Calculated properties

| formula | space group | system | method | remark | calculated band gap [eV] | measured |
|---|---|---|---|---|---|---|
| ordered Sc0.75Al0.25N | I4/mmm | - | r2SCANh | - | 1.39 | - |
| ordered Sr0.5Ca0.5I2 | Cmmm | - | r2SCAN | - | 4.00 | - |
| beta-cristobalite SiO2 | I-42d | -2% strain applied along the [110] axis | optB88-vdW | - | 6.10 | unstrained SiO2 (phase not stated): band gap 9.0 eV (300 K) |
| Ca3Cd2Al | P4/mmm | on the lattice of Ca3Mg2Al | optB88-vdW | - | 0.00 | - |
| Mg5ZnTe2SSe3 | P1 | - | PBE0 | - | 3.83 | - |
| SrGaAlTeSe3 | Aem2 | at the lattice parameters of SrInAlTeSe3 | r2SCAN | - | 1.56 | - |
| ordered In0.5Ga0.5S0.5Se0.5 | P6_3mc | shear strain of +1.5% between the [1-100] and [0001] directions | rVV10 | - | 0.25 | - |
| NbMo7 | Im-3m | - | WC | - | 0.00 | - |
| 2H-AlP | - | P = 2 GPa | HSE06 | - | 2.69 | AlP (F-43m) at ambient pressure: band gap 2.45 eV (300 K, indirect absorption edge) |
| BaNiSi | P4/nmm | - | PBEsol+DMFT | - | 0.00 | - |
| ZrFe3Co2 | Imm2 | - | PBEsol | - | 0.00 | - |
| ilmenite-type ZnSnO3 | - | +3% equibiaxial strain in (0001) | DD-r2SCANH | - | 3.84 | unstrained ZnSnO3 (R-3): band gap 3.7 eV (powder, optical absorption) |
| Na4GaCl5 | C2/m | - | HSE06 | - | 4.60 | - |
| YTa2Rh3 | P4/mmm | - | r2SCAN+SOC | - | 0.00 | - |
| BaCuInSn | R3m | - | TM | - | 0.00 | - |
| Cs2TeS2 | Cmc2_1 | - | HISS | - | 2.53 | - |
| ordered Bi2Se0.5Te2.5 | R-3m | -1.6% strain applied along the [1-100] axis | HSE06 | - | 0.73 | - |
| Ru2Al3 | I4/mmm | - | r2SCAN+SOC | - | 0.00 | - |
| ordered Mg0.75Zn0.25O | P3m1 | +1% strain applied along the [0001] axis | LDA | - | 2.08 | - |
| ScBiO3 | Cc | - | HSE06 | - | 3.76 | - |
| ordered Sn0.1Ge0.3Si0.6 | R3m | (0001) in-plane biaxial strain of +2.4%, no out-of-plane cell relaxation | GFN1-xTB (tight binding) | doubtful: the gap is so narrow that the bands may be crossed or inverted | 0.04 | - |
| SnGe5N8 | F-43m | - | HSE06 | - | 3.04 | - |
| hexagonal perovskite Ba5Ta4O15 | - | - | HSE06 | - | 4.53 | band gap 3.9 eV (layered perovskite type, powder) |
| In2Ga3N5 | I-4m2 | - | HISS+SOC | - | 2.36 | In2Ga3N5 (alloy, P63mc): band gap 2.05 eV (film, optical transmission) |
| ordered GeS0.75Se0.75Te0.5 | P3m1 | - | LDA | - | 0.00 | - |
| Ca2CuO3 | Immm | - | HSE03 | - | 0.00 | band gap 1.7 eV (electron spectroscopy) |
| LaSc3S4 | Pm-3m | +0.75% equibiaxial strain in (001) | HSE12 | - | 0.00 | - |
| Nb5Pd | Cmmm | +1% equibiaxial strain in (010) | LDA | - | 0.00 | - |
| delafossite CuAlO2 | R-3m | +2% uniaxial strain along [0001] | HSE06 | - | 3.28 | - |
| SrCaN4 | C2 | - | HSE06 | - | 0.00 | - |
| GdTaSbO | P4/nmm | - | HSE06 | - | 0.00 | - |
| GeFBr | C2/m | - | r2SCAN+rVV10 | - | 3.02 | - |